| formula | symmetry | system | functional | remark | result | expt. |
|---|---|---|---|---|---|---|
| InGa$_{2}$Al$_{3}$As$_{6}$ | Pm, no. 6 | - | r2SCAN meta-GGA | - | average distance from the As site to its 4 nearest neighbors 2.489 Å | - |
| Hf2 Mo1 O8 Ti1 | P-42m | - | DFT (PBE) | - | magnetization M 0.17 μ_B/atom | - |
| TlBiTe2 | R-3m | - | r2SCAN meta-GGA | - | mean atomic volume 35.7 A^3/atom | - |
| CaF2-type nickel disilicide | - | +3% equibiaxial strain in (110), other strain components zero | optB88-vdW | - | electronic density of states near the Fermi level (within about 0.2 eV) 0.309 states/eV per atom; mean Fermi velocity ⟨v$_{F}$⟩ 6.921 10⁵ m/s | - |
| laitakarite (Bi4Se3) | R-3m | +2% biaxial strain in the (11-20) plane | PBE+D3(BJ) | - | mean atomic volume 30.5 A^3/atom | unstrained Bi4Se3 (R-3m): volume = 30.08 Å³/atom (diffraction) |
| HfZrW2Cr2 | Imm2 | - | SevenNet-0 (machine-learned potential) | - | incompressibility 198 GPa | - |
| cubic barium zirconate | - | ε_[001] = +2.4%, uniaxial | rigid-ion Morse (force field) | - | strain-induced change in total energy 8.281 meV/atom; axial stress under uniaxial loading (tensile positive) 7.162 GPa | - |
| cubic tungsten trioxide | - | - | PET-OMAD-S (machine-learned potential) | - | incompressibility 234 GPa | WO3 (P21/c): bulk modulus = 27 GPa |
| TaVO$_{5}$ | P2/m, no. 10 | 2.5 GPa | DFT (PBEsol) | - | mean atomic volume 12.2 A^3/atom | TaVO5 (Pnma) at ambient pressure: volume = 16.19 Å³/atom (diffraction) |
| HfSe2 | - | sheet, +2.4% uniaxial strain in its plane, at right angles to a shortest lattice vector, other dimensions held | DFT (PBE) | - | calculated min. direct gap 1.280 eV | - |
| cubic lanthanum aluminate | - | under biaxial strain of +1% in the (001) plane | DFT (PBEsol) | doubtful | direction-averaged hole mass m$_{h}$ (harmonic mean) 0.898 mₑ | - |
| ZrSi$_{3}$O$_{8}$ | P$\bar{4}$m2, no. 115 | under biaxial strain of -3% in the (001) plane | PET-OMAD-S+D3(BJ) (machine-learned potential) | - | mean atomic volume 19.4 A^3/atom | - |
| PtAgCuTa | Pmmm | - | EAM (force field) | - | Voigt–Reuss–Hill shear modulus 37.75 GPa; polycrystalline Young's modulus (Hill) 105.0 GPa; Poisson's ratio ν$_{H}$ in the Hill approximation 0.391; longitudinal acoustic velocity (polycrystalline average) 3.805 km s⁻¹; v$_{t}$ (polycrystal) 1.613 km s⁻¹; Θ$_{D}$ (elastic) 217.0 K | - |
| fluorite-type titanium hydride | - | - | DFT-LDA | doubtful: the cell is unstable against strain in DFT | C$_{11}$ 139.7 GPa; C$_{12}$ 175.8 GPa; C$_{44}$ -13.09 GPa | - |
| Si2GeO6 | C222 | +1.6% biaxial strain in the (001) plane | DFT (PBEsol) | - | calculated min. direct gap 4.642 eV | - |
| gallium oxide | Ia$\bar{3}$, no. 206 | - | HSEsol | - | calculated min. direct gap 4.266 eV | Ga2O3 (β, C2/m): smallest direct gap = 4.9 eV (ARPES) |
| TaW$_{2}$Mo$_{3}$C$_{6}$ | P3m1, no. 156 | - | MACE-MPA-0 (machine-learned potential) | - | incompressibility 400 GPa | - |
| NbSSe | - | 2D sheet | DFT (PBEsol) | without LO-TO splitting | highest phonon wavenumber at q = 0 (without LO–TO splitting) 373 1/cm | - |
| cubic HfO2 | Fm-3m | - | MACE-MPA-0+D3(BJ) (machine-learned potential) | - | mean atomic volume 10.7 A^3/atom | volume = 11.15 Å³/atom (diffraction) |
| wurtzite boron nitride | - | - | DFT (PBE) | - | m$_{e}$* 0.42 mₑ | - |
| GeMo$_{2}$SnTe$_{6}$ | R3, no. 146 | -1.5% equibiaxial strain in (0001), other strain components zero | DFT-LDA | - | calculated energy band gap 0.00 eV | - |
| PdNi$_{3}$Ge$_{2}$Si$_{2}$ | Pm, no. 6 | - | MACE-MPA-0 (machine-learned potential) | - | incompressibility 139 GPa | - |
| HfTaC$_{2}$ | P$\bar{4}$m2, no. 115 | - | PET-OMat-S (machine-learned potential) | without LO-TO splitting | highest phonon wavenumber at q = 0 (without LO–TO splitting) 709 1/cm | - |
| Cu$_{3}$Al | P4/mmm, no. 123 | ε_[001] = -4.5%, uniaxial | r2SCAN meta-GGA | - | electronic density of states near the Fermi level (within about 0.2 eV) 0.287 states/eV per atom; mean Fermi velocity ⟨v$_{F}$⟩ 10.36 10⁵ m/s | - |